DFT results

the Bethe-Salpeter equation (on r2SCAN's bands) gives monoclinic F3GeTl (space group Cm) a total oscillator strength of the lowest bright exciton of 0.52 per nm³, an E(S1) − E(T1) of 604.1 meV, an Eb^BSE (lowest singlet exciton) of 0.828 eV and an energy separation from S1 to the first bright excitonic state of 0.000 meV.

DFT (r2SCAN) predicts that spinel Hf3N4 has a volume per atom of 13 Å^3/atom. Experiment gives Hf3N4 (I-43d) a volume of 10.75 Å³/atom (diffraction).